DFT results

1. RuNbP in Pnma, orthorhombic: r²SCAN+rVV10 elongation of the Wulff shape 1.01, ECS flatness 1.02, area fraction of the dominant facet family in the Wulff shape 36 %, average surface energy of the equilibrium crystal shape 2.592 J m⁻², formation energy at a particle size of 5 nm -0.656 eV per atom, equilibrium morphology sphericity 0.94
2. ordered Mg0.2Cd0.8Se in I-4, tetragonal, point defect Ni_i: the study of a defect (r²SCAN+rVV10, against HSE06's band edges) defect formation energy at mid-gap under the most favorable growth conditions 1.32 eV, midgap interstitial formation energy E_form relative to the elemental phase 1.32 eV
3. Zn2BaO3 in Immm, orthorhombic, (011) slab: r²SCAN+rVV10 (remark: may be polar) γ_surf 2.25 J m⁻²
4. SnTi2O6 in P4_2/mnm, tetragonal: a search for surface states (r²SCAN) calculated energy range of the band gap covered by surface states 0.06 eV, calculated extent of occupied surface states into the band gap 0.00 eV, calculated extension of empty surface states into the gap from the conduction band edge 0.06 eV
5. Ac2H3As3O9 in Pnma: r2SCAN meta-GGA mass per unit volume 5.60 g/cm^3, energy relative to competing phases 195 meV/atom, cohesive energy E_c 4.72 eV per atom
6. WSn2O5 in P2_1/c, monoclinic: r2SCAN meta-GGA elongation of the Wulff shape 3.13, ECS flatness 1.59, area fraction of the dominant facet family in the Wulff shape 51 %, average surface energy of the equilibrium crystal shape 0.15 J m⁻², formation energy at a particle size of 5 nm -1.834 eV per atom
7. chalcopyrite InAgSe2 in I-42d, tetragonal: r²SCAN+rVV10 G 12 GPa, tensile modulus 34 GPa
8. beta-ZnP2 in P21/c, (100) surface: r²SCAN+rVV10 depth of the conduction band minimum below the vacuum level in semilocal DFT 3.59 eV, semilocal ionization energy 4.54 eV
9. Sc2CaO4 in Pnma, orthorhombic: an estimate of Ce³⁺'s light (r²SCAN+U ΔSCF and a learned potential's force constants, scaled to measurement) est. Ce(III) 5d-to-4f transition energy in emission 2.25 eV
10. Sr3B2O6 in Pnnm, orthorhombic: HSE06 hybrid DFT calculated E_g 5.30 eV
11. CuHg2AlSe4 in I-4: r²SCAN+rVV10 total magnetic moment per atom 0.00 Bohr magnetons per atom
12. Ba3Ti3O12B2 in P-62m, hexagonal, point defect V_O^{×}: r2SCAN meta-GGA change in net magnetic moment per vacancy 0.00 μB
13. SrTe3O8 in P4_2/m, tetragonal, (110) slab: HSE06, as a correction to r²SCAN+rVV10 HSE06 depth of the valence band maximum below the vacuum level 5.48 eV, HSE06 electron affinity of the most stable surface 1.55 eV
14. Ga3MoN20O56 in P1, triclinic, (10-1) slab: r²SCAN+rVV10 (remark: perhaps lowered by a distortion) γ_surf 0.19 J m⁻²
15. DyHI2 in P63/mmc, (0001) surface: r²SCAN+rVV10 γ_surf 0.13 J m⁻²
16. Ti2MnSr3O9 in P-3m1, trigonal: r2SCAN meta-GGA calculated E_g 2.19 eV
17. ordered CdSe0.5S0.5 in Pna2_1, orthorhombic: r2SCAN meta-GGA formation energy per atom -0.79 eV per atom
18. ordered CdSnSb1.5P0.5 in C2, monoclinic: the study of doping limits (r²SCAN, against HSE06's band edges) depth of the n-type pinning level below the bottom of the conduction band -0.49 eV, p-type Fermi level limit above E_v -0.15 eV, lower of the two doping limits, each measured into the gap from its band edge -0.49 eV
19. Zn2MgO3 in Cmc2_1, orthorhombic, point defect V_Zn^{×}, Zn-rich: r²SCAN+rVV10 defect formation energy 6.68 eV
20. Ta3HfN6 in Ia-3, cubic, (110) slab: r2SCAN meta-GGA γ_surf 1.54 J m⁻²
21. Sn2K2S3 in I2_13, cubic, (100) slab: r²SCAN+rVV10 (remark: perhaps lowered by a distortion) γ_surf 0.44 J m⁻²
22. Ba3N in P6_3/mcm, hexagonal, (10-10) slab: r2SCAN meta-GGA adsorption energy of the undissociated N2 molecule with the r²SCAN meta-GGA -0.98 eV
23. TaTi5C3 in C2/m, monoclinic, point defect B_i: r2SCAN meta-GGA B binding energy (one added atom) 0.10 eV, ΔV on adding one B atom 3.9 Å^3, Δμ_tot of the cell upon incorporation of a single B atom 0.00 μB
24. Cu3Ni2Ca in Cmmm, orthorhombic: r2SCAN meta-GGA formation energy per atom -0.11 eV per atom
25. L21 GaMnIr2: r2SCAN meta-GGA bulk modulus K 238 GPa
26. Sc4SeS5 in C2/m: a fit to the RPA's screening (on r²SCAN's bands) range-separation parameter μ 1.27 Å⁻¹
27. Zn7Ir2Ba3 in I4/mmm, tetragonal: r2SCAN meta-GGA total magnetic moment per atom 0.00 Bohr magnetons per atom
28. MgCdSn2As4 in I-4: r²SCAN+rVV10 mass per unit volume 5.06 g/cm^3, energy relative to competing phases 0 meV/atom, cohesive energy E_c 3.08 eV per atom
29. cuprite (Cu2O): the study of doping limits (r²SCAN, against HSE06's band edges) p-type Fermi level limit above E_v -0.87 eV, depth of the n-type pinning level below the bottom of the conduction band 0.50 eV
30. AlCdSbTe in R3m, rhombohedral: r2SCAN meta-GGA calculated E_g^dir 1.45 eV
31. ZnLi2Br4 in Pnma, orthorhombic: r²SCAN+rVV10 total magnetic moment per atom 0.00 Bohr magnetons per atom
32. Heusler AlTiNi2, (110) slab: the study of adsorption in the RPA (on RPBE's orbitals and structures) ΔE_RPA(top − best non-top site) for CO 0.67 eV